Calculated properties

When SnLi₂Se₂ (P-3m1) is calculated with HSEsol, the calculated band gap Eg is 1.49 eV.
We ran DD-r2SCANH with spin-orbit coupling on 2H delafossite AlAuO₂ and found that its calculated band gap Eg is 1.82 eV.
We ran r2SCAN+rVV10 on NbCuTl₂Se₄ (Fddd) and found that its calculated band gap Eg is 0.87 eV.
When Ta₂SrCs₂O₇ (Cmmm) is calculated with r2SCAN+rVV10, the calculated band gap Eg is 2.58 eV.
We ran r2SCAN+rVV10 on Bi₂PtCs₂ (Cmmm) (spin polarisation off) and found that its calculated band gap Eg is 0.00 eV.
We ran r2SCAN on Pb5CuF12 (Cmm2) and found that its calculated band gap Eg is 2.13 eV.
We ran HSE06 on SmPmN₂ (R-3m) (remark: 4f levels left out) and found that its calculated band gap Eg is 0.62 eV.
When VOF (Ama2) is calculated with r2SCAN+rVV10, the calculated band gap Eg is 0.00 eV.
When Co3NiN (Pm-3m) is calculated with r2SCAN, the calculated band gap Eg is 0.00 eV.
When OsCaBH (P4/nmm) is calculated with r2SCAN, the calculated band gap Eg is 0.00 eV.
When MnLiNaO₂ (P3m1) is calculated with HSE06, the calculated band gap Eg is 2.94 eV.
Measurements on Hg (solid, R-3m) find a band gap of 0 eV (a metal, no gap). We ran PBE on Hg (P6₃/mmc) and found that its calculated band gap Eg is 0.29 eV.
When Tl5Pd2F13 (Cmmm) is calculated with HSE06, the calculated band gap Eg is 2.27 eV.
When Zr6CoHgSe (P-6) is calculated with r2SCAN, the calculated band gap Eg is 0.00 eV.
We ran HSE06 on Ca₂PI (R-3m) and found that its calculated band gap Eg is 2.41 eV.
When MgSiTe₃ (C2/m) is calculated with HSE06, the calculated band gap Eg is 1.56 eV.
We ran r2SCAN0 on ScLiK₂F₆ (P-3m1) and found that its calculated band gap Eg is 10.34 eV.
When Ga₂CaP₂ (P6₃/mmc) is calculated with HSE06, the calculated band gap Eg is 0.79 eV.
We ran PBE on FeZr₃B₅ (Amm2) and found that its calculated band gap Eg is 0.00 eV.
We ran HSE06 on Sr2ScPaO6 (I4/m) and found that its calculated band gap Eg is 5.46 eV.
When Y₂LiGe (Fm-3m) is calculated with r2SCAN, the calculated band gap Eg is 0.00 eV.
When CrScF₅ (Pmma) is calculated with r2SCAN+U+rVV10, the calculated band gap Eg is 2.63 eV.
We ran HSE06 on RaCO₃ (P6₃mc) and found that its calculated band gap Eg is 5.82 eV.
We ran DD-r2SCANH with spin-orbit coupling on TaLi₃S₄ (Pmn2₁) and found that its calculated band gap Eg is 4.77 eV.
When Tc₂SrNaO₆ (I-42m) is calculated with r2SCAN, the calculated band gap Eg is 0.00 eV.
When BiSrK (P4/nmm) (start: HSE06) is calculated with GW (G0W0 from HSE06), the calculated band gap Eg is 1.73 eV.
When Zn₂Ba₃Sb₂Te₂ (R-3m) is calculated with r2SCAN+rVV10, the calculated band gap Eg is 0.00 eV.
When CaThI4 (P3m1) is calculated with HSE06, the calculated band gap Eg is 0.83 eV.
When Bi₂NdLi₃ (P-3m1) is calculated with HSE06 (remark: 4f levels left out), the calculated band gap Eg is 0.00 eV.
We ran PBE on TiMnGd₂O₆ (P2₁/c) and found that its calculated band gap Eg is 0.65 eV.
We ran r2SCAN+U+rVV10 on LiMnO2 (P21) and found that its calculated band gap Eg is 1.97 eV.
In experiments on ZnMoO4 (P2/c), the optical gap is 3.17 eV (at an unstated temperature, by optical absorption, on a powder of microcrystals). We ran r2SCAN+D4 on ZnMoO4 (R-3) and found that its calculated band gap Eg is 3.70 eV.